r2SCANh predicts that Ru2Ta3O10 in P42/mnm has a calculated band gap of 0.91 eV.

hybrid DFT (HSE06) gives ThAgCsTe3 in Cmcm, no. 63 a calculated band gap of 1.91 eV.

hybrid DFT (HSE06) predicts that PaNaO3 in R-3, no. 148 has a calculated band gap of 5.21 eV.

HSE06+D3 predicts that InSeO5H in P212121, no. 19 has a calculated band gap of 4.65 eV.

r2SCANh gives Sr2MnGe3P6O24 in P-1, no. 2 a calculated band gap of 5.51 eV.

DFT (r2SCAN) predicts that Ti17Y6O43 in F-43m, no. 216 has a calculated band gap of 2.32 eV.

DFT (r2SCAN) gives Sc15Fe8BaS32 in R-3m, no. 166 a calculated band gap of 0.00 eV.

hybrid DFT (HSE06) gives Mo2V2K2SiO12 in P212121, no. 19 a calculated band gap of 2.14 eV.

hybrid DFT (HSE06) predicts that ZnMgS2 in Pna21, no. 33 has a calculated band gap of 4.03 eV.

hybrid DFT (HSE06) predicts that ThCaBr6 in Pmma, no. 51 has a calculated band gap of 3.26 eV.

r2SCAN+U gives Ti2MnO6 in Pbcn, no. 60 a calculated band gap of 1.78 eV.

DFT (r2SCAN) predicts that Pd6B in Fddd has a calculated band gap of 0.00 eV.

hybrid DFT (HSE06) gives Rb3Ta2As4O12I in R-3 a calculated band gap of 4.32 eV.

hybrid DFT (HSE06) gives ZrY2O5 in Pnma, no. 62 a calculated band gap of 5.19 eV.

hybrid DFT (HSE06) gives CrVO4-type gallium(III) phosphate a calculated band gap of 5.33 eV. In experiments on GaPO4 (P3121), the band gap is 7.1 eV.

hybrid DFT (HSE06) predicts that AuPd24Er4Na3O32 in Im-3, no. 204 (remark: 4f levels left out) has a calculated band gap of 0.51 eV.

hybrid DFT (HSE06) predicts that Cu2Cs3Cl5 in Pnma, no. 62 has a calculated band gap of 4.24 eV.

r2SCAN+rVV10 predicts that SnLiCsS3 in P-1, no. 2 has a calculated band gap of 3.03 eV.

hybrid DFT (HSE06) predicts that wurtzite CdO in P63mc has a calculated band gap of 1.11 eV. In experiments on CdO (Fm-3m), the optical gap is 2.5 eV.

hybrid DFT (HSE06) gives BeCd2O3 in Cmc21, no. 36 a calculated band gap of 2.15 eV.

hybrid DFT (HSE06) gives Y2Sn(CN2)4 in P21/m a calculated band gap of 2.11 eV.

DFT (r2SCAN) predicts that V2BaTeO8 in P21/c, no. 14 has a calculated band gap of 2.86 eV.

hybrid DFT (HSE06) predicts that CsAgPaSbSe2 in Cmcm has a calculated band gap of 0.81 eV.

hybrid DFT (HSE06) predicts that Sn2GeO6 in P321 has a calculated band gap of 3.42 eV.